DFT results

Crystal  Space group  System  Theory  Remark  Result  experimental value
AsGa3In3P5  Pm  -  GFN1-xTB (tight binding)  -  volume 25.5 Å³ per atom  -
antifluorite Mg2Ge  Fm-3m  +2% uniaxial strain along [001], other dimensions held  MN12-SX  -  calculated smallest direct gap 1.015 eV; median energy of the optical transitions 2.639 eV  unstrained Mg2Ge (antifluorite, Fm-3m): smallest direct gap = 1.64 eV (E0 transition at k = 0, tentative assignment, electroreflectance)
S  I4/mmm  at 1 GPa  rVV10  -  lowest optical phonon at the zone centre (negative if imaginary) 186.8 cm⁻¹  -
SnClI  Pnma  -  rVV10  doubtful  hole mass (harmonic mean over directions) 0.624 m_e  -
D023 MnPd3  I4/mmm  -4.5% biaxial strain in the (001) plane  rMS-RPBEl  -  density of states within about 0.2 eV of the Fermi level 0.697 states/eV per atom; spin polarisation near the Fermi level -13.37 %; largest spin moment on one atom 4.104 μB  unstrained MnPd3 (tetragonal, I4/mmm): ordered moment = 4.1 μB (for Mn, 77 K)
LaNiO4  P-1  -  MS-PBEl  -  net magnetic moment 0.17 μB per atom  -
Cu2CdCl4  I-42m  -  r2SCAN  -  volume 23.2 Å³ per atom  -
Cd2Hg2SeTe3  P1  -  PBEsol  -  volume 33.0 Å³ per atom  -
FePdSe4  R-3  -  PBEsol  -  density of states within about 0.4 eV of the Fermi level 0.651 states/eV per atom; energy relative to the P21/c order 23.45 meV/atom  -
CeNiPb  P63/mmc  -  PBEsol  -  density 10.32 g/cm³; mean distance to the nearest neighbour 2.808 Å; lattice constant a 4.526 Å; lattice constant c 7.365 Å; mean distance from the Pb site to its 3 nearest neighbours 2.613 Å  -
LaNiO2  P4/mmm  -  PBEsol+SOC  -  net magnetic moment 0.02 μB per atom  -
HfFeRhIn  F-43m  -  RPA@r²SCAN  -  formation energy -0.47 eV per atom  -
Cd5BeS3Te3  Cm  -3.6% biaxial strain in the (001) plane  HSE06  -  calculated smallest direct gap 1.544 eV  -
MoS4Sn  P2/m  -  r²SCAN+rVV10  -  mean distance from the Mo site to its 6 nearest neighbours 2.429 Å  -
Bi2SbSc6Se3  C2/m  -  LDA  -  calculated band gap 0.00 eV  -
ErO8Rb3V2  P-3m1  -1.2% biaxial strain in the (11-20) plane  TM  not the ground state  net magnetic moment 0.21 μB per atom  -
Lu3NbO7  Pnma  -  MACE-MPA-0 (machine-learned potential)  -  volume 12.9 Å³ per atom  -
Sr2ZnH6  P-3m1  -  r2SCAN  -  hole mass (harmonic mean over directions) 0.407 m_e  -
TiPd3  Pmmn  +3% biaxial strain in the (001) plane, other dimensions held  PBEsol  -  energy relative to the unstrained cell 33.11 meV/atom; mean in-plane stress, positive in tension 11.65 GPa  -
beta-Be3N2  -  +1.5% biaxial strain in the (0001) plane  HSE06  -  volume 6.9 Å³ per atom  unstrained Be3N2 (Ia-3): volume = 6.75 Å³/atom (diffraction)
HfTiVN4  Cmc21  -  GFN1-xTB (tight binding)  doubtful: it relaxed to a cell whose proportions differ from the given one's by over 8%; without LO-TO splitting  highest zone-center phonon frequency 672 cm⁻¹  -
C8H12  C2/c  at 4 GPa  PBEsol+D3(BJ)  -  hole mass (harmonic mean over directions) 4.351 m_e  -
Mg2OSc6  Fm-3m  -4.5% biaxial strain in the (110) plane  PBEsol  -  calculated band gap 0.00 eV  -
AgBi2SiTe4  P2/m  at 2 GPa  PBEsol  -  lattice constant a 7.622 Å; lattice constant b 4.136 Å; lattice constant c 7.157 Å; density 8.246 g/cm³; mean distance to the nearest neighbour 2.916 Å; mean distance from the Si site to its 6 nearest neighbours 2.838 Å  -
AlIn5P4Sb2  P3m1  -  MS1  -  formation energy -0.20 eV per atom  -
Li2S6SrY3  C2/m  -  r2SCAN  -  formation energy -2.21 eV per atom  -
Pb3SeTe2  P-3m1  -  r2SCAN  -  volume 33.0 Å³ per atom  -
B-Ta2O5  C2/c  +0.75% uniaxial strain along [100]  CAM-B3LYP  -  calculated band gap 7.78 eV  unstrained Ta2O5 (Amm2): band gap = 4.0 eV (powder, diffuse reflectance)
B2 CoSi  -  -1.5% biaxial strain in the (001) plane  WC  -  volume 10.6 Å³ per atom  -
Pb2NiWO6  C2/m  -  PBEsol  doubtful  hole mass (harmonic mean over directions) 0.827 m_e  -
melilite-type Ge2MnOS6Sr2  -  no spin  r²SCAN+rVV10  -  energy relative to the ferromagnetic start 3098 meV per Mn atom  -
SrRhAg2F8  I-4m2  at 6 GPa  r2SCAN  -  change in volume -5.612 %  -